Simulation summary

r2SCAN run on LaAsP₄ [#11] finished: ΔE_f = -0.67 eV atom⁻¹
r²SCAN+U run on FeAlO(PO₄) [#14] finished: ΔE_f = -2.62 eV atom⁻¹
r2SCAN run on YBi₂O₄Br [#123] finished: ΔE_f = -2.17 eV atom⁻¹
r2SCAN run on Y2SiO5 [Pnma] finished: ΔE_f = -3.58 eV atom⁻¹; vs measured: Y2SiO5 (C2/c): formation enthalpy -2868 kJ/mol (high-temperature drop solution calorimetry)
r2SCAN run on AuIr5S8 [F-43m] finished: ΔE_f = -0.35 eV atom⁻¹
r2SCAN run on pyrochlore Bi₂Zr₂O₇ finished: ΔE_f = -2.55 eV atom⁻¹
r2SCAN run on SbO(SO₄) [#2] finished: ΔE_f = -1.29 eV atom⁻¹
r²SCAN+rVV10 run on InTeS [#14] finished: ΔE_f = -0.49 eV atom⁻¹
r2SCAN run on Ag₂RhF₆ [#136] finished: ΔE_f = -1.54 eV atom⁻¹
r2SCAN run on LiCa₃OsO₆ [#167] finished: ΔE_f = -2.52 eV atom⁻¹
r2SCAN run on NaSr₃TaO₆ [#167] finished: ΔE_f = -3.05 eV atom⁻¹
r²SCAN+rVV10 run on SrB₂Se₆ [#36] finished: ΔE_f = -0.63 eV atom⁻¹
r2SCAN run on tetragonal tungsten bronze Ba₃Ta₅O₁₅ finished: ΔE_f = -3.27 eV atom⁻¹
r2SCAN run on Ba₃GeO₄ [#31] finished: ΔE_f = -2.46 eV atom⁻¹
r2SCAN run on Sc₄Hf₃O₁₂ [#2] finished: ΔE_f = -3.82 eV atom⁻¹
r2SCAN run on Ba3Ru2O7 [I4/mmm] finished: ΔE_f = -2.19 eV atom⁻¹
r2SCAN run on YNiP [#194] finished: ΔE_f = -1.33 eV atom⁻¹
r2SCAN run on In₃AsO₇ [#20] finished: ΔE_f = -1.69 eV atom⁻¹
r2SCAN run on Na₃P₃O₆N₃H₃·H₂O [#5] finished: ΔE_f = -1.57 eV atom⁻¹
r2SCAN run on Ti₄C₃ [#12] finished: ΔE_f = -0.83 eV atom⁻¹
r2SCAN run on Ba3Ca2Si2N6 [C2/c] finished: ΔE_f = -1.23 eV atom⁻¹
r2SCAN run on BeAl₂SiN₄ [#121] finished: ΔE_f = -1.47 eV atom⁻¹
r2SCAN run on GdOCl [P4/nmm] finished: ΔE_f = -3.38 eV atom⁻¹; vs measured: formation enthalpy -981.5 kJ/mol, or -3.391 eV/atom (solution calorimetry in 1.000 N HCl)
r²SCAN+rVV10 run on Sr₃InP₃ [#62] finished: ΔE_f = -1.17 eV atom⁻¹
r2SCAN run on P₂TeO₇ [#2] finished: ΔE_f = -1.91 eV atom⁻¹; vs measured: P2TeO7 (phase not stated): formation enthalpy -1.9961 eV/atom (298 K)
r2SCAN run on RbAl(SO₄)₂ [#164] finished: ΔE_f = -2.03 eV atom⁻¹
r2SCAN run on Pd₃Se₄ [#227] finished: ΔE_f = -0.33 eV atom⁻¹
r²SCAN+rVV10 run on Ba₂Ca₂P₂O [#139] finished: ΔE_f = -1.94 eV atom⁻¹
r²SCAN+rVV10 run on Sb₂S₃ [#14] finished: ΔE_f = -0.29 eV atom⁻¹; vs measured: Sb2S3 (amorphous, orange): formation enthalpy -151 kJ/mol
r²SCAN+rVV10 run on Tl₂Sn₂S₃ [#15] finished: ΔE_f = -0.49 eV atom⁻¹
r²SCAN+U run on RbCr(SO₄)₂ [#147] finished: ΔE_f = -1.93 eV atom⁻¹
r2SCAN run on Ba2YIrO6 [Fm-3m] finished: ΔE_f = -2.63 eV atom⁻¹